Computed values

HSE predicts that Zn3S2Se [Cmc21] has an E_form of -0.93 eV per atom.
BEEF-vdW predicts that orthorhombic Pd6Au5Al [Immm] (remark: doubtful: it includes the strain energy of another functional's geometry) has an E_form of -0.26 eV per atom.
r²SCAN+D3(BJ) predicts that Lu2SiO5 [P21/c] has an E_form of -3.65 eV per atom.
r²SCAN predicts that Hf2ZrSnO8 [P-42m] (remark: doubtful: two programs disagree under PBEsol) has an E_form of -3.33 eV per atom.
MS0 gives rhombohedral YPdAu4 [R3m] (remark: doubtful: it includes the strain energy of another functional's geometry) an E_form of -0.62 eV per atom.
r²SCAN gives orthorhombic ordered BaTa2.5Nb1.5O6 [Fmmm] an E_form of -2.71 eV per atom.
WC gives rhombohedral Ga4Al2N3As2P [R3] (remark: doubtful: it includes the strain energy of another functional's geometry) an E_form of -0.40 eV per atom.
optB88-vdW gives delafossite ScAgO2 [R-3m] an E_form of -2.58 eV per atom.
r²SCAN+rVV10 gives a nanosheet of monoclinic ordered Hf0.6Zr0.4S1.8Te0.2 [Cm] (1 layer) (remark: doubtful: it includes the strain energy of another functional's geometry) an E_form of -1.72 eV per atom.
MACE-MPA-0 (machine-learned potential) gives tetragonal Hf4CuP [P4/mcc] an E_form of -0.54 eV per atom.
vdW-DF2 gives tetragonal Sc5Ru4Ga [P4/mmm] (remark: doubtful: it includes the strain energy of another functional's geometry) an E_form of -0.63 eV per atom.
HSE predicts that Cu3NiAl4 [P4/mmm] has an E_form of -0.34 eV per atom.
r²SCAN gives monoclinic ordered Sr2Si0.5Ge0.5O4 [Pc] an E_form of -3.05 eV per atom.
AM05 gives monoclinic Sr2RuCuZn6 [C2/m] (remark: doubtful: it includes the strain energy of another functional's geometry) an E_form of -0.02 eV per atom.
BEEF-vdW gives triclinic NaScAsPO7 [P1] (remark: doubtful: it includes the strain energy of another functional's geometry) an E_form of -2.30 eV per atom.
In experiments on ZrPt3 (P63/mmc), the formation enthalpy is -552 kJ/mol, or -1.43 eV/atom (298 K). r²SCAN predicts that L12 ZrPt3 [Pm-3m] has an E_form of -1.11 eV per atom.
HSE predicts that a sheet of CrPd2O6 [C2/m] (1 layer) (remark: doubtful: it includes the strain energy of another functional's geometry) has an E_form of -0.72 eV per atom.
GAM predicts that monoclinic ordered Ru2PdNiSi2.5Ge1.5 [Cm] (remark: doubtful: it includes the strain energy of another functional's geometry) has an E_form of -0.49 eV per atom.
r²SCAN predicts that hexagonal Mg3La3PdIn2 [P-62m] has an E_form of -0.55 eV per atom.
Experimentally, Zr2Co (I4/mcm) has a formation enthalpy of -79.19 kJ/mol (298 K, direct synthesis calorimetry). PET-OMat-S (machine-learned potential) predicts that tetragonal Zr2Co [I4/mcm] has an E_form of -0.26 eV per atom.
rVV10 gives a nanosheet of orthorhombic TaWSe4 [Pmma] (1 layer) an E_form of -0.48 eV per atom.
rMS-RPBEl predicts that monoclinic SbAsSSe2 [Cm] (remark: doubtful: it includes the strain energy of another functional's geometry) has an E_form of -0.08 eV per atom.
vdW-DF-cx predicts that monoclinic HfLiAu3Hg [Cm] (remark: doubtful: it includes the strain energy of another functional's geometry) has an E_form of -0.34 eV per atom.
HSE predicts that tetragonal LaBiO2Te [I4mm] has an E_form of -1.99 eV per atom.